Simulation summary

Formula	Space group	System	experiment	Method	Remark	Result
TaO	P4/nmm	-	TaO (Fm-3m): volume = 10.81 Å³/atom (diffraction)	optPBE-vdW	-	volume per atom 11.8 Å3/atom
CaAuSi	Pmma	-	-	PET-OMAD-S (machine-learned potential)	without LO-TO splitting	maximum zone-center phonon frequency (no LO-TO splitting) 441 1/cm
SrZrPd₂	P4/mmm	-	-	HSE	-	volume per atom 22.2 Å3/atom
Ti₃TaC	Pm3̄m	-	-	N12	-	calculated band gap 0.00 eV
ZrTeS₄	P2/m	+5.4% shear strain between [100] and [010]	-	HSE06+D3	-	calculated band gap 1.51 eV
Sr₃Bi₂S₄Te₂	R3̄m	-	-	r2SCAN+D3(BJ)	-	m_e* 0.22 m_0
Ni₂In₃	P3̄m1	-	formation enthalpy = -104 kJ/mol (at 298 K)	vdW-DF2	-	enthalpy of formation -0.03 eV atom⁻¹
1T-HfS2	P-3m1	at 1 GPa	HfS2 (1T octahedral layered, P-3m1) at ambient pressure: band gap = 1.96 eV	HSE06+D3(BJ)	-	calculated band gap 1.70 eV
RbNaPH	P3m1	-	-	r²SCAN	-	crystallographic density D_x 2.341 g/cm^3; average nearest-neighbor distance 2.202 Å; a-axis lattice constant 5.034 Å; c-axis length 4.541 Å; mean distance between the rubidium site and the 3 closest atoms 3.030 Å
wolframite-type NiMoO₄	P2/c	-1% biaxial strain in the (001) plane	unstrained NiMoO4 (P2/c): highest zone-centre phonon = 852 cm⁻¹ (polycrystal, 295 K, Raman spectroscopy)	MACE-MPA-0+D3(BJ) (machine-learned potential)	not the ground state; without LO-TO splitting	maximum zone-center phonon frequency (no LO-TO splitting) 825 1/cm
CaTaN2	R-3m	-	-	SG4	-	in-plane ρ_0 × λ (⊥ c) 9.342 10⁻¹⁶ Ω m²; product of resistivity and electron mean free path along the c direction 19.38 10⁻¹⁶ Ω m²
K₂CsSbO₄	I4̄	-	-	GGA-PBEsol	-	lowest Γ-point phonon frequency excluding acoustic modes (imaginary reported as negative) -31.88 1/cm; mean electronic dielectric constant ε_∞ 2.821; static refractive index n(0) averaged over directions 1.679; n_e − n_o -0.027